Pb2B5O9Br (Pnn2): theory against experiment

Volume. Calculations give 12.77 Å³/atom with DFT-r2SCAN. In the lab it is 12.66 Å³/atom (293 K, diffraction) and 12.67 Å³/atom (diffraction).